With r2SCAN, we obtain for orthorhombic AlNb₂GeSb₂ [Amm2] a net spin moment of 0.00 μB/atom.
With PBE, we obtain for the (001) surface of CaYGa2 [Pmmn] a WF of 2.76 eV.
Experimentally, LuOCl (R-3m) has a formation enthalpy of -976.9 kJ/mol (powder, average of published experimental values). With r2SCAN, we obtain for tetragonal LuOCl [P4/nmm] a formation energy from the elements of -3.32 eV atom⁻¹.
Calculations on Et3SnNMe2 at 300 °C with B3LYP-D3(BJ) saddle energies with OrbMol vibrations in transition-state theory yield a log₁₀ of the selectivity S for oxide of 7.21.
With r2SCAN, we obtain for triclinic Nd₂P₂SeS [P1̄] a ρ_calc of 5.57 g/cm^3 and a decomposition energy (negative if stable) of 13 meV/atom.
Calculations on orthorhombic AuBa (110) [Pnma] with PBE yield a WF of 2.48 eV.
With r2SCAN, we obtain for HfO2: monoclinic HfO2 with 1 Si and 2 H added, and 1 Hf and 1 O removed, in charge state −2, structure 7ef6f2 an E_rel (start = 0) of -3.25 eV.
Calculations on BaZnBr4 [Pbcn] with r2SCAN+rVV10 yield a formation energy from the elements of -1.77 eV atom⁻¹.
With PBEsol, we obtain for Ru(substrate)/Co₄/Ti₁/Pt₁ strained by −2.3% a combined strain energy of the magnetic and cap layers of 2.18 J m-2.
With r2SCAN+rVV10, we obtain for cubic NiS₂ (100) [Fd3̄m] (non-spin-polarized) a WF of 5.10 eV.
With r2SCAN, we obtain for hexagonal WBeN₂ [P6₃mc] a cell volume per atom of 8.9 Å^3/atom.
Calculations on cubic BiAgCs₂Br₆ [Fm3̄m] (element: Ag, temperature: 600, vacancies: 0) with PET-MAD corrected by r2SCAN+rVV10, by classical dynamics (remark: an upper limit) yield a log D_tr (or upper bound) for Ag in the ideal lattice at T = 600 K of -8.04 log₁₀ of cm²/s and a log₁₀ Ag-ion conductivity (or upper bound) of the defect-free crystal at 600 K from MD with a DFT-corrected potential of -4.08 S/cm.